DFT results

r2SCAN+SOC predicts that orthorhombic Ge₇Si (#31) (remark: doubtful: it includes the strain energy of another functional's geometry) has an enthalpy of formation of 0.02 eV per atom.

AM05 gives monoclinic GeSi₂O₆ (#5) (remark: doubtful: it includes the strain energy of another functional's geometry) an enthalpy of formation of -2.38 eV per atom.

r2SCAN predicts that orthorhombic Zn₆B₂C₃O₃ (#25) has a calculated bandgap of 0.00 eV.

MACE-MPA-0 (machine-learned potential) gives orthorhombic Ca₂ZrGeO₆ (#38) (remark: doubtful: it relaxed to a cell whose proportions differ from the given one's by over 8%; without LO-TO splitting) a highest phonon wavenumber at q = 0 (without LO–TO splitting) of 773 cm-1.

PBEsol gives tetragonal strontium zirconium hafnium oxide Sr₃ZrHf₂O₉ (#123) ((110)-plane biaxial strain: -2.25%) a strain energy per atom of 15.64 meV atom⁻¹ and a mean biaxial stress (tension positive) of -8.135 GPa.

PBEsol predicts that trigonal magnesium beryllium oxide MgBeO₂ (#156) has a bulk modulus K of 151 GPa.

PBE gives trigonal PdAgNiIn intermetallic (#156) a calculated density of 9.665 g/cm^3, an average nearest-neighbor distance ⟨d_NN⟩ of 2.684 Å, a lattice constant a of 3.014 Å, a c-axis lattice parameter of 8.467 Å and an average distance from the Ni site to its 12 nearest neighbors of 2.840 Å.

GW (G0W0 from PBE) gives tetragonal barium metatitanate (sheared by +1.8% between the [110] and [001] axes) (remark: doubtful: the cells may differ in a second way, such as a distortion that only some of them made, so their differences needn't come from the stated change) a calculated bandgap of 3.69 eV. In experiments on unstrained BaTiO3 (P4mm), the band gap is 3.2 eV.